Simulation summary

Hf<sub>2</sub>TaSi<sub>2</sub>Ge (Cmmm, orthorhombic) by PBEsol → theoretical band-gap energy 0.00 eV
wurtz-stannite AgCd<sub>2</sub>GaS<sub>4</sub>, (001)-plane biaxial strain: -1.5% by DD-RSH-CAM → theoretical band-gap energy 2.61 eV [measured: unstrained AgCd2GaS4 (orthorhombic, Pmn21): optical gap = 2.15 eV (300 K)]
Li<sub>3</sub>NbS<sub>2</sub>Se<sub>2</sub> (Cmm2, orthorhombic), +1.6% (100) biaxial strain, out-of-plane dimension fixed by HSE06 → theoretical band-gap energy 3.45 eV
PdO2F2 (P-1), at 0.5 GPa by HSE06+D3 → theoretical band-gap energy 2.32 eV
MnFe2Al3 (Cmmm), at 8 GPa by LDA → theoretical band-gap energy 0.00 eV
HgSiSe (P3m1, trigonal), under 3 GPa by HSE06 → theoretical band-gap energy 0.00 eV
ScIrCo<sub>2</sub> (P4/mmm, tetragonal), in the ScIrRh<sub>2</sub> lattice by HSE06 → theoretical band-gap energy 0.00 eV
In3Al3P4As2 (P3m1), +1% biaxial strain in the (0001) plane by DD-r2SCANH → theoretical band-gap energy 1.93 eV
A15 Ti<sub>3</sub>Ir (Pm-3n, cubic), under uniaxial strain of -1% in the [001] direction by HSE06 → theoretical band-gap energy 0.00 eV [measured: unstrained Ti3Ir (Pm-3n): band gap = 0 eV (a metal, no gap)]
K2Au2ZrTe4 (C2) by HLE16 → theoretical band-gap energy 0.41 eV
Sc<sub>3</sub>Ti<sub>5</sub>N<sub>8</sub> (R-3m, rhombohedral), under uniaxial strain of +2% in the [1-100] direction by N12 → theoretical band-gap energy 0.00 eV
tetradymite (Bi<sub>2</sub>Te<sub>2</sub>S) (R-3m, rhombohedral), +2.25% shear, axes [1-100] and [0001] by M06-SX → theoretical band-gap energy 0.82 eV [measured: unstrained Bi2Te2S (R-3m): band gap = 0.22 eV (polycrystal, from the Seebeck coefficient against temperature)]
MgLi<sub>2</sub>PbS<sub>4</sub> (I-42m, tetragonal) by HSE06 → theoretical band-gap energy 2.35 eV
Mg<sub>2</sub>MnBr<sub>6</sub> (R-3, rhombohedral) by vdW-DF-C09 → theoretical band-gap energy 2.04 eV
manganese aluminum boride MAB phase, +2.4% (100) biaxial strain, out-of-plane dimension fixed by PBEsol → theoretical band-gap energy 0.00 eV [measured: unstrained Mn2AlB2 (Cmmm): band gap = 0 eV (metallic, no gap)]
Ba<sub>2</sub>Pd<sub>2</sub>TeSeO<sub>12</sub> (C2, monoclinic) by HSE06 → theoretical band-gap energy 3.34 eV
Cu<sub>2</sub>In<sub>2</sub>Se<sub>2</sub>TeS (P1, triclinic) by HSE06 → theoretical band-gap energy 0.87 eV
LaSnO<sub>2</sub>Br (I4mm, tetragonal) by N12 → theoretical band-gap energy 2.38 eV
ZnTi2O4 (Fd-3m), -2% biaxial strain in the (111) plane by r2SCAN → theoretical band-gap energy 0.00 eV
chromium sulfide chloride (Pmmn, orthorhombic) by v2-sregTM → theoretical band-gap energy 0.90 eV
indium bismuthide (P-6m2, hexagonal) by HSE06 (remark: doubtful: it relaxed to a cell whose proportions differ from the given one's by over 8%) → theoretical band-gap energy 0.00 eV
Ag<sub>5</sub>Pd<sub>3</sub>Al (Imm2, orthorhombic), (010)-plane biaxial strain: +2.4% by OFR2 → theoretical band-gap energy 0.00 eV
FeZnPb<sub>2</sub>O<sub>6</sub> (R3, rhombohedral), under uniaxial strain of +1.5% in the [0001] direction by r2SCAN → theoretical band-gap energy 0.00 eV
PtZn<sub>7</sub>Ni (Fmm2, orthorhombic) by HSE06 → theoretical band-gap energy 0.00 eV